First-principles data

chalcopyrite ZnSnP2 (space group I-42d); WC; atomic volume 22.5 Å³ per atom
HfTi5Fe4Ni2 (space group I4/mmm); PET-OMat-S (machine-learned potential); atomic volume 13.6 Å³ per atom
Mg5ZnTe6 (space group P31m); PET-OMat-S+D3(BJ) (machine-learned potential); atomic volume 32.2 Å³ per atom
NaIrS2 (space group P3m1); r2SCAN; atomic volume 19.5 Å³ per atom
SrHgSn (space group P63mc), +2% [0001] uniaxial strain; BEEF-vdW; atomic volume 31.4 Å³ per atom
BaAgIn6 (space group P4/mmm); PET-OMat-S (machine-learned potential); atomic volume 28.9 Å³ per atom
KCaBiI6 (space group P312); PBEsol; atomic volume 45.0 Å³ per atom
RbKAu2S2 (space group Amm2); r2SCAN; atomic volume 29.0 Å³ per atom
LiN3 (space group C2/m); r2SCAN; atomic volume 10.7 Å³ per atom
Pb3SnS4 (space group C2/m), (001) in-plane biaxial strain of -0.75%; r²SCAN+SOC; atomic volume 25.7 Å³ per atom
ScGaAlN3 (space group P3m1), +1% uniaxial strain along [1-100]; PET-OMat-S (machine-learned potential); atomic volume 10.0 Å³ per atom
AgAlO2 (space group P63/mmc), +1.5% biaxial strain in the (11-20) plane; CHGNet 0.3.0 (machine-learned potential); atomic volume 11.6 Å³ per atom; vs experimental value: unstrained AgAlO2 (P63/mmc): volume 11.09 Å³/atom (diffraction)